When orthorhombic ZrTi2VSi8 [Pmm2] is calculated with MACE-MPA-0 (machine-learned potential), the bulk modulus B_0 is 132 GPa.
When 3R-moly disulfide [R3m] is calculated with SevenNet-l3i5+D3(BJ) (machine-learned potential), the bulk modulus B_0 is 67 GPa. Experimentally, it has a bulk modulus of 49 GPa (3-layer polytype, powder, 300 K, synchrotron X-ray diffraction).
When monoclinic CoAgCu2 [P2/m] is calculated with PET-OMat-S (machine-learned potential), the bulk modulus B_0 is 131 GPa.
We ran GGA-PBEsol on PtInAl [F-43m] and found that its bulk modulus B_0 is 124 GPa.
We ran SevenNet-l3i5 (machine-learned potential) on rhombohedral InAlS3 [R32] and found that its bulk modulus B_0 is 84 GPa.
When cubic CoTi [Pm-3m] (on the lattice of CoFe) is calculated with EAM (force field), the bulk modulus B_0 is 349 GPa. As measured, unstrained CoTi (Pm-3m) has a bulk modulus of 154 GPa.
We ran GGA-PBEsol on tetragonal HgP2 [P43212] and found that its bulk modulus B_0 is 66 GPa.
When tetragonal Ca4AlBi [P4mm] is calculated with PET-MAD-S 1.6 (machine-learned potential), the bulk modulus B_0 is 29 GPa.